Formula & Symmetry & System & experimental value & Functional & Remark & Result \\
\hline
BiSbTe$_3$ & - & sheet & - & LDA & - & lowest optical phonon frequency at Γ (imaginary shown as negative) 43.77 cm⁻¹ \\
TiSi & #65 & - & TiSi (orthorhombic, Pnma): density = 4.34 g/cm³ (printed as specific gravity) & PBEsol & - & unit-cell edge length a 3.614 Å; cell length b 4.132 Å; cell length c 3.784 Å; crystal density 4.464 g cm⁻³; ⟨d$_{NN}$⟩ 2.616 Å; distance from titanium to the closest atom in its first coordination shell 2.616 Å \\
stannite-type SnCdCu$_2$Se$_4$ & - & +3% uniaxial strain along [110], other dimensions held & unstrained SnCdCu2Se4 (stannite, I-42m): band gap = 0.9 eV (298 K) & HSE06 & - & calculated E$_g$^dir 0.526 eV \\
Ga$_4$Br$_7$ & #166 & +1.5% biaxial strain in the (0001) plane, other dimensions held & - & r2SCAN & - & calculated bandgap 2.34 eV \\
SrLi$_4$Se$_2$Br$_2$ & #123 & - & - & PBE & - & C33 40.47 GPa; C44 6.33 GPa \\
zinc-blende GaP & F-43m & - & smallest direct gap = 2.74 eV (approximate) & HSE06@PBE & - & calculated E$_g$^dir 2.779 eV \\
Nb$_2$LiKO$_6$ & #155 & - & - & MACE-MPA-0 (machine-learned potential) & - & average volume per atom 12.5 Å^3/atom \\
Fe3Si & Fm-3m & at 5 GPa & Fe3Si (Fm-3m) at ambient pressure: volume = 11.24 Å³/atom (diffraction) & r2SCAN & doubtful & average volume per atom 11.0 Å^3/atom \\
Mg$_2$SrSb$_2$ & #164 & - & - & PBEsol & - & m$_e$* 0.30 m_0 \\
Ni$_6$FeMn & #123 & - & - & LAK & doubtful: it includes the strain energy of another functional's geometry & formation enthalpy -0.18 eV atom⁻¹ \\
CaZrO3 & P3m1 & -1% biaxial strain in the (0001) plane & unstrained CaZrO3 (perovskite type, Pnma): density = 4.621 g/cm³ (X-ray cell volume) & LDA & - & unit-cell edge length a 3.490 Å; cell length c 5.662 Å; crystal density 4.984 g cm⁻³; ⟨d$_{NN}$⟩ 2.120 Å; distance from oxygen to the closest atom in its first coordination shell 1.990 Å; distance from oxygen to the furthest atom in its first coordination sphere 2.587 Å \\
PtS2 & P-3m1 & - & - & vdW-DF-cx & - & B$_0$ 65 GPa \\
FePb$_2$I$_6$ & #225 & - & - & PBE & doubtful & electronic density of states near the Fermi level (within about 0.2 eV) 0.331 states/eV per atom \\
Al$_3$ZnTiZr$_3$ & #6 & - & - & PET-OMat-S (machine-learned potential) & - & Voigt–Reuss–Hill shear modulus 47.33 GPa; VRH Young's modulus 122.7 GPa \\
InSbTe$_3$ & #12 & on the lattice of BiSbTe3 & - & PBE+D3(BJ) & - & electronic density of states near the Fermi level (within about 0.2 eV) 0.502 states/eV per atom \\
CuCdPdEu & #216 & - & - & MACE-MPA-0 (machine-learned potential) & without LO-TO splitting & highest phonon wavenumber at q = 0 (without LO–TO splitting) 116 cm⁻¹ \\
GaEu$_3$O & #221 & - & - & PBE & - & B$_0$ 50 GPa \\
Cu$_2$NiCo & #47 & - & - & LDA & - & magnetization M 0.49 μB/atom \\
NbVO$_4$ & #65 & - & - & PBEsol & - & distance from oxygen to the furthest atom in its first coordination sphere 2.004 Å \\
TiO$_2$ & #227 & - & TiO2 (rutile, P42/mnm): highest zone-centre phonon = 826 cm⁻¹ (Raman) & PBE & without LO-TO splitting & highest phonon wavenumber at q = 0 (without LO–TO splitting) 969 cm⁻¹ \\
AlB2-type ScB$_2$ & - & -1% uniaxial strain along [11-20] & - & SevenNet-l3i5 (machine-learned potential) & - & lowest optical phonon frequency at Γ (imaginary shown as negative) 346.4 cm⁻¹ \\
GaIn$_2$N$_3$ & #8 & +1.2% uniaxial strain along [001] & - & GFN1-xTB (tight binding) & - & ΔE vs. the undeformed cell 0.593 meV atom⁻¹; σ (uniaxial, tension positive) 1.013 GPa \\
Sc$_2$GeSiO$_7$ & #8 & +1.5% shear strain between [010] and [001] & - & PBE & - & m$_e$* 2.38 m_0 \\
W$_3$S$_4$Se$_2$ & - & sheet, +1.5% biaxial strain in its plane & - & PBEsol & - & ⟨d$_{NN}$⟩ 2.434 Å; separation of the outermost nuclei along the surface normal 3.268 Å; distance from sulfur to the closest atom in its first coordination shell 2.399 Å; distance from sulfur to the furthest atom in its first coordination sphere 2.418 Å \\
Al$_2$PtMn$_6$ & #189 & - & - & PBEsol & doubtful & average volume per atom 11.7 Å^3/atom \\
zinc-blende AlP & - & +2.4% biaxial strain in the (110) plane, other dimensions held & - & PET-MAD-S 1.6 (machine-learned potential) & - & ΔE vs. the undeformed cell 13.69 meV atom⁻¹; average of the two in-plane principal stresses (tension taken as positive) 4.269 GPa \\
Mg2CdZnSe4 & R-3m & - & - & PBEsol & doubtful & orientationally averaged electronic relative permittivity ε$_r$,∞ 9.010; directionally averaged long-wavelength refractive index 3.002 \\
B2 FeCo & #221 & - & ordered moment = 3.05 μB (ordered CsCl type, for Fe, approximate) & PBE & - & C12 154.4 GPa; C44 130.0 GPa; maximum site-projected spin moment 2.771 μB; ν (Hill average) 0.292; isotropic aggregate V$_P$ 6.149 km s⁻¹; v$_t$ (polycrystal) 3.331 km s⁻¹ \\
Ta3NbN4O4 & Cm & - & - & PBEsol & - & calculated bandgap 1.97 eV \\
PbNbSr$_2$O$_6$ & #123 & - & - & MACE-MPA-0 (machine-learned potential) & - & average volume per atom 15.4 Å^3/atom \\
BaSrTi2O6 & Amm2 & +2.4% shear strain between [010] and [001] & BaSrTi2O6 (alloy, Pm-3m): smallest direct gap = 3.96 eV (film, optical transmittance) & PBE & - & calculated E$_g$^dir 2.437 eV \\
TaYO$_4$ & #4 & - & - & mBJ & doubtful & harmonic mean of the directional hole effective masses 2.086 m_0 \\